Computed values

Within PET-OMAD-S (machine-learned potential), NbWO₄ (Cmmm, no. 65) is found to have a lowest q = 0 optical phonon frequency ν_opt (minus sign if imaginary) of 129.2 cm⁻¹.
MoReS₃Se (P3m1, no. 156) (-3% [11̄00] uniaxial strain) was studied in PBE+D3(BJ), where its a-axis length equals 3.070 Å, its c equals 12.47 Å, its volumetric mass density equals 7.343 g/cm^3, its mean nearest-neighbour distance equals 2.401 Å, its shortest Re nearest-neighbour distance equals 2.351 Å and its longest Re–X distance (X = first-shell neighbor) equals 2.595 Å.
Mn₂PCl (P4mm, no. 99) was studied in vdW-DF-cx, where its V/N equals 18.6 Å^3/atom.
Within r2SCAN, CaCdMn2Bi4 (Pmm2) is found to have an electronic density of states near the Fermi level (within about 0.2 eV) of 0.318 states/eV per atom and a largest atomic spin magnetic moment of 4.164 μ_B.
rhombohedral Sb (R-3m) (+2% biaxial strain in the (0001) plane) was studied in PBEsol (remark: doubtful), where its electronic density of states near the Fermi level (within about 0.2 eV) equals 0.070 states/eV per atom.
Within PET-MAD-S 1.6 (machine-learned potential), germanium oxide (C222₁, no. 20) ((001)-plane biaxial strain: +2%, cell clamped out of plane) is found to have an elastic strain energy of 2.759 meV per atom and an average in-plane stress (σxx + σyy)/2 (tensile > 0) of 1.359 GPa.
elemental magnesium (C2/m, no. 12) was studied in TPSS (remark: doubtful: it includes the strain energy of another functional's geometry), where its energy difference ΔE with respect to the P63/mmc phase equals -7.36 meV per atom.
Within PBE, Cd2STe (R3m) is found to have a Voigt–Reuss–Hill shear modulus of 14.23 GPa, a modulus of elasticity (Hill average) of 38.34 GPa, a second-order elastic constant C11 of 64.77 GPa, a second-order elastic constant C12 of 31.05 GPa, a second-order elastic constant C13 of 28.47 GPa and a second-order elastic constant C33 of 72.25 GPa.
PbGeBi₂ (R3m, no. 160) was studied in rev-vdW-DF2, where its formation energy equals 0.25 eV per atom.
Within PET-OMat-S (machine-learned potential), IrRu3 (Pm-3m) is found to have a lowest q = 0 optical phonon frequency ν_opt (minus sign if imaginary) of 119.0 cm⁻¹.
CsRbPb₂I₆ (P4/mmm, no. 123) was studied in PET-OMat-S+D3(BJ) (machine-learned potential), where its formation energy equals -1.23 eV per atom.
Within rSCAN, B2 TaMo is found to have an electronic density of states near the Fermi level (within about 0.2 eV) of 0.609 states/eV per atom and a mean magnitude of the group velocity on the Fermi surface of 7.713 10⁵ m/s.
Lu₃AsSe₃ (R3m, no. 160) was studied in PBEsol, where its conduction-band effective mass equals 0.45 m0.
SrIn₂Si₂ (I4/mmm, no. 139) was studied in PBE, where its V/N equals 25.1 Å^3/atom.
Zn₄Te₃S (P1, no. 1) was studied in PBEsol, where its a-axis length equals 4.157 Å, its lattice parameter b equals 7.179 Å, its c equals 7.986 Å, its volumetric mass density equals 5.511 g/cm^3 and its mean nearest-neighbour distance equals 2.475 Å.
Within PET-OMat-S (machine-learned potential), Nb₃W₃Co₆Ag (Cm, no. 8) is found to have a V/N of 13.8 Å^3/atom.
Within PBE, WCoSi (Amm2, no. 38) (+1.6% [010] uniaxial strain) is found to have an a-axis length of 7.527 Å, a lattice parameter b of 4.921 Å, a c of 8.077 Å, a volumetric mass density of 12.03 g/cm^3, a mean nearest-neighbour distance of 2.420 Å and a shortest Co nearest-neighbour distance of 2.254 Å.
SnGeO4 (Cmmm) (+3% uniaxial strain along [001]) was studied in GW (G0W0 from PBE), where its computed direct band gap equals 2.259 eV.
Within LAK, Sn₂GeSi₅ (Cm, no. 8) (remark: doubtful: the gap is so narrow that the bands may be inverted) is found to have a directional harmonic mean hole mass ⟨1/mh*⟩⁻¹ of 0.195 m0.
Ga (I-43d) (+0.8% uniaxial strain along [111]) was studied in r2SCAN, where its a-axis length equals 5.982 Å, its volumetric mass density equals 6.489 g/cm^3, its mean nearest-neighbour distance equals 2.789 Å, its shortest Ga nearest-neighbour distance equals 2.789 Å, its longest Ga–X distance (X = first-shell neighbor) equals 2.807 Å and its mean lateral strain ε_lat equals -0.319 %. Measurements on unstrained Ga (orthorhombic, Cmce) find a density of 5.9037 g/cm³ (302.8 K).
Co2Ge (Pnma) (+1% biaxial strain in the (010) plane) was studied in PBEsol, where its a-axis length equals 5.010 Å, its lattice parameter b equals 3.744 Å, its c equals 7.220 Å, its volumetric mass density equals 9.343 g/cm^3, its mean nearest-neighbour distance equals 2.348 Å and its shortest Co nearest-neighbour distance equals 2.331 Å. Experimentally, Co2Ge (orthorhombic Co2Si-type, Pnma) has a = 5.02, b = 3.82, c = 7.26 Å (XRD, on the paper's own axes). Experimentally, unstrained Co2Ge (hexagonal, P63/mmc) has a density of 8.91 g/cm³ (theoretical).
TiTaCN (R3m, no. 160) was studied in revTPSS, where its formation energy equals -1.20 eV per atom.
Cd7S2Se5 (Immm) was studied in PET-MAD-S 1.6 (machine-learned potential), where its B0 equals 69 GPa.
WTiC (Pna2₁, no. 33) was studied in PBE, where its formation energy equals -0.51 eV per atom.